Simulation summary

* lithium niobate-type GeO3Zn, at 4.5 GPa: DFT (r2SCAN) volume 9.3 Å³ per atom
* SiN2 (space group Pa-3), +2.4% uniaxial strain along [001]: GFN1-xTB (tight binding) volume 7.8 Å³ per atom
* L12 Fe3Pt (space group Pm-3m), spins parallel: BEEF-vdW volume 13.2 Å³ per atom [observed: Fe3Pt (Pm-3m): volume 14.49 Å³/atom (diffraction)]
* Ag3BiSe4 (space group Pmm2): MACE-MPA-0 (machine-learned potential) volume 29.5 Å³ per atom
* HgSiSbAs (space group I212121): DFT-PBEsol volume 26.8 Å³ per atom
* Ag3CoSn4 (space group P-3m1): MACE-MPA-0 (machine-learned potential) volume 22.0 Å³ per atom
* CuO6Ta2 (space group P-421m): DFT (r2SCAN) volume 11.5 Å³ per atom
* C6H6ClNO (space group P21): r2SCAN+D3(BJ) volume 10.1 Å³ per atom